Simulation summary

Formula; Symmetry; System; Method; Remark; Result; expt.
CrN (chromium nitride); #139; Pb_Cr, on 1 of 16 sublattice sites; HSE06; doubtful: it includes the strain energy of another functional's geometry; substitutional energy 7.1 eV; -
(110)-oriented intermetallic Ti2TaMo3 surface; #99; 4.4 Å slab; PBEsol; -; workfunction 4.5 eV; -
RuNi3InSi7 (ruthenium nickel indium silicide); #38; middle dopant–dopant configuration; HSE06; -; D(E) averaged from about 0.4 eV below to about 0.4 eV above EF 0.209 states/eV per atom; -
Zn2SiO4; I-42d; Ni substituting for Zn, 1 in 8; PBEsol; -; substitutional energy 2.5 eV; -
MoO3 (molybdenum oxide); #1; V_O (q = 0) (site 3 of 12), simulation box of 32 atoms; HSE06; -; "calculated max. energy gap near EF 2.293 eV; calculated E_gap (HOMO-LUMO) 0.588 eV"; undoped MoO3 (orthorhombic alpha-MoO3, Pnma): band gap = 3.2 eV
Sr2Sn3O8 (strontium tin oxide); #12; -; HISS; -; calculated energy band gap 5.1 eV; -
intermetallic MoFe2Co2; #2; -; PBEsol; -; cell volume per atom 12 Å³/atom; -
CaCr2B6 (calcium chromium boride); #71; V_Cr (q = 0), 27-atom supercell, referenced to the pure elements; BEEF-vdW; doubtful: it includes the strain energy of another functional's geometry; energy of formation 3.0 eV; -
NbS; P-3m1; In substituting for Nb, 1 in 18; r²SCAN; -; "length of lattice vector a 3.334 angstrom; c-axis lattice parameter 6.662 angstrom; mean dopant-site bond length (CN = 6) 2.652 angstrom; relative change in volume per atom 2.743 %"; -
9R-RuBaO3; -; H_O (site 1 of 2), on 1 of 18 sublattice sites; HISS; -; D(E) averaged from about 0.4 eV below to about 0.4 eV above EF 0.117 states/eV per atom; -
ScRh6As4 (scandium rhodium arsenide); #187; Si_As (9-fold site), on 1 of 12 sublattice sites; PET-OMat-S (machine-learned potential); -; substitutional energy -1.3 eV; -
intermetallic Nb2WCo9; #160; V_Co (q = 0) (site 3 of 3), simulation box of 36 atoms; r²SCAN; -; D(E) averaged from about 0.4 eV below to about 0.4 eV above EF 0.853 states/eV per atom; -
(010)-oriented BaCaCdAsBi surface; #36; 9.3 Å slab; r²SCAN; -; calculated min. direct gap 0.308 eV; -
intermetallic SrYGa; #129; V_Y (q = 0), 24-atom supercell, referenced to the pure elements; HSE06; doubtful: it includes the strain energy of another functional's geometry; energy of formation 2.7 eV; -
V3SiC; #62; v_C (q = 0), simulation box of 40 atoms; r²SCAN; -; D(E) averaged from about 0.4 eV below to about 0.4 eV above EF 0.608 states/eV per atom; -
HfGe; Fm-3m; neutral Ge vacancy, 32-atom cell; r²SCAN; -; D(E) averaged from about 0.4 eV below to about 0.4 eV above EF 0.276 states/eV per atom; -